{"formula": "InTe", "sg": "R-3m, rhombohedral", "case": "(0001) biaxial strain, ε = -0.8%", "xc": "HSE06+D3(BJ)", "calculated min. direct gap [eV]": 1.089, "lab value": "unstrained InTe (I4/mcm): band gap 0.22 eV (polycrystal, optical absorption)"}
{"formula": "GaAl2SbP2", "sg": "Cm, monoclinic", "xc": "revTPSS", "calculated min. direct gap [eV]": 0.805}
{"formula": "ScAlN2", "sg": "P-4m2", "xc": "LC-ωPBE", "calculated min. direct gap [eV]": 9.489}
{"formula": "ilmenite-type ZnTiO3", "xc": "SG4", "calculated min. direct gap [eV]": 3.070, "lab value": "band gap 3.1 eV"}
{"formula": "MgBeGe2As4", "sg": "I-4, tetragonal", "case": "at the lattice parameters of MgBeSi2As4", "xc": "HISS", "calculated min. direct gap [eV]": 1.900}
{"formula": "stannite Cu2CdSiTe4", "sg": "I-42m", "case": "+2% biaxial strain in the (110) plane", "xc": "HSE06", "calculated min. direct gap [eV]": 1.127, "strain-induced change in total energy [meV atom⁻¹]": 6.522, "mean biaxial stress (tension positive) [GPa]": 1.813}
{"formula": "Cd2GeSiN4", "sg": "I-4, tetragonal", "xc": "HSE06", "calculated min. direct gap [eV]": 2.878}
{"formula": "Na7SbO6", "sg": "R3, rhombohedral", "xc": "GW (G₀W₀@r2SCAN)", "calculated min. direct gap [eV]": 4.345}